Computed values

- ordered Sn0.25Ge0.5625Si0.1875 (#156): GGA-PBEsol (remark: without LO-TO splitting) highest-frequency Γ mode without LO–TO splitting 374 cm^-1
- C2 Co6 Ge1 Zn1 (#123), -1.6% biaxial strain in the (001) plane: r²SCAN average DOS within approximately ±0.2 eV of the Fermi level 0.601 states/eV per atom, strain energy per atom 7.963 meV/atom, average in-plane stress (σ_xx + σ_yy)/2 (tensile > 0) -7.942 GPa
- As4 Cd1 In4 Te1 (#160): GGA-PBE volume per atom 30.8 Å³/atom
- Cu1 Ru2 (#225): GGA-PBEsol average DOS within approximately ±0.2 eV of the Fermi level 1.463 states/eV per atom, mean magnitude of the group velocity on the Fermi surface 3.571 10⁵ m/s
- Al2 As3 Ga2 Sb1 (#6): GGA-PBEsol avg. NN distance at the Sb site (4 neighbors) 2.612 angstrom
- Nb1 O8 Ta1 Y2 (#5), +2% biaxial strain in the (001) plane, other dimensions held: GGA-PBE (remark: doubtful) electron effective mass m* 3.09 m0
- 4H-Si: PET-OMAD-S (machine-learned potential) volume per atom 20.0 Å³/atom [experiment: Si (Fd-3m): volume 20.02 Å³/atom (298 K, diffraction)]
- C (#227), at 6 GPa: LDA volume per atom 5.4 Å³/atom [experiment: C (Fd-3m) at ambient pressure: volume 5.67 Å³/atom (diffraction)]
- ordered Ge0.5Sn0.5O2 (#14), +1.6% biaxial strain in the (001) plane: rigid-ion Morse (force field) wavenumber of the lowest-lying optical phonon at the Brillouin zone centre (negative if imaginary) 153.3 cm^-1
- Pd1 Pt1 S1 Te1 (#160): rev-vdW-DF2 crystallographic density D_x 9.361 g/cm³, average nearest-neighbor distance ⟨d_NN⟩ 2.477 angstrom, lattice parameter a 3.721 angstrom, c-axis length 20.46 angstrom, avg. NN distance at the Pd site (7 neighbors) 2.703 angstrom
- MnFe3 (Pmm2): MEAM (force field) Voigt–Reuss–Hill shear modulus 44.58 GPa, Hill-averaged Young's modulus 122.5 GPa, Poisson's ratio (Voigt–Reuss–Hill average) 0.374, aggregate compressional wave velocity V_P 5.333 km/s, transverse sound velocity v_t of the polycrystalline aggregate 2.396 km/s, Debye temperature Θ_D from the average sound velocity 352.5 K
- Ge7 Ni7 Pt1 Si1 (#8), -0.8% biaxial strain in the (001) plane: GGA-PBEsol longest Ge bond length in the first coordination shell 2.815 angstrom, ε_⊥ (normal to the (001) plane) 0.852 %
- TaWMoN3 (P3m1): PET-OMAD-S (machine-learned potential) Voigt–Reuss–Hill shear modulus 147.3 GPa, Hill-averaged Young's modulus 385.6 GPa, single-crystal elastic constant C11 533.6 GPa, single-crystal elastic constant C12 201.6 GPa, single-crystal elastic constant C13 238.2 GPa, single-crystal elastic constant C33 617.2 GPa
- Ta5NbN6 (P-6), -1.2% uniaxial strain along [11-20]: GGA-PBEsol volume per atom 11.2 Å³/atom
- orthorhombic TiNiSi, -1% biaxial strain in the (001) plane: GGA-PBE volume per atom 13.0 Å³/atom [experiment: unstrained TiNiSi (Pnma): volume 13.19 Å³/atom (diffraction)]
- Mo1 N2 Ti1 (#164), at 7.5 GPa: r²SCAN volume per atom 9.6 Å³/atom
- Mn6GaSn (P-6m2): PET-OMat-S (machine-learned potential) (remark: not the ground state) wavenumber of the lowest-lying optical phonon at the Brillouin zone centre (negative if imaginary) 110.7 cm^-1
- In1 Na1 O1 (#123), -1.5% biaxial strain in the (001) plane: PBE+SOC average DOS within approximately ±0.2 eV of the Fermi level 0.221 states/eV per atom, mean magnitude of the group velocity on the Fermi surface 5.334 10⁵ m/s
- As1 Bi1 Cu4 Li2 O8 (#99): GGA-PBE (remark: doubtful) average DOS within approximately ±0.4 eV of the Fermi level 0.362 states/eV per atom
- Ge1 Hf1 Si1 Ti1 (#25), at 2 GPa: GGA-PBE average DOS within approximately ±0.2 eV of the Fermi level 0.515 states/eV per atom
- YPb3 (Pm-3m): GGA-PBEsol (remark: doubtful) average DOS within approximately ±0.2 eV of the Fermi level 0.589 states/eV per atom, mean magnitude of the group velocity on the Fermi surface 6.481 10⁵ m/s
- stannite Ag2ZnSnTe4: GGA-PBEsol volume per atom 31.0 Å³/atom
- Se1 Te1 Ti1 (#160): rev-vdW-DF2 (remark: doubtful: so small a gap may close between the k-points) calculated bandgap 0.07 eV
- CdZnS2 (P3m1), -3.6% uniaxial strain along [1-100]: GGA-PBEsol strain energy per atom 5.771 meV/atom, stress along the uniaxial loading direction (positive for tension) -2.211 GPa